DFT results

GeO$_4$Si (C222$_1$) (uniaxial strain ∥ [001]: -1%) was studied in PBE, where its volume per atom equals 15.2 Å³/atom. alpha-NaOH (Cmcm) (-1.5% uniaxial strain along [100]) was studied in revPBE+D3(BJ), where its CBM effective mass equals 0.52 m₀. Within PBE+U, F$_2$FeO$_6$V$_3$ (Amm2) is found to have a magnetization M of 0.75 μB/atom. GeSi (P$\bar{3}$m1) was studied in GFN1-xTB (tight binding), where its bulk modulus B equals 78 GPa. HgMgS$_2$ (P$\bar{4}$m2) was studied in PBE+D4, where its theoretical smallest direct gap equals 1.077 eV. Mg$_3$SeTe$_2$ (P3m1) was studied in PET-OMat-S+D3(BJ) (machine-learned potential), where its bulk modulus B equals 40 GPa. Within WC, Sn2CoTaO6 (Fm-3m) (remark: doubtful) is found to have a CBM effective mass of 0.57 m₀. Within PBE, a two-dimensional (2D) nanosheet of MoS$_4$W is found to have a unit-cell parameter a of 3.186 Å, a lattice parameter b of 5.520 Å, a mean nearest-neighbour distance of 2.414 Å and a separation of the outermost nuclei along the surface normal of 3.135 Å. Within GW (G₀W₀@PBEsol), Al$_2$AsGaSb$_2$ (Pm) (+0.75% [010]/[100] shear strain) is found to have a theoretical E$_g$ of 0.99 eV. C$_4$TaTi$_2$V (C2/m) was studied in PW91, where its density of states N(E) averaged over approximately E$_F$ ± 0.2 eV equals 0.373 states/eV per atom. As measured, unstrained Ba3Cd2Sb4 (C2/m) has a volume of 34.31 Å³/atom (120 K, diffraction). Within PET-OMat-S (machine-learned potential), Ba$_3$Cd$_2$Sb$_4$ (C2/m) (uniaxial strain ∥ [010]: +2%) is found to have a volume per atom of 36.2 Å³/atom. Within SevenNet-0 (machine-learned potential), RuTa3O8 (R-3) is found to have a shear modulus (VRH average) of 68.16 GPa, a Young's modulus E in the Hill approximation of 185.8 GPa, an elastic tensor component C$_{11}$ of 310.9 GPa, an elastic tensor component C$_{12}$ of 194.0 GPa, an elastic tensor component C$_{13}$ of 164.5 GPa and an elastic tensor component C$_{33}$ of 374.3 GPa.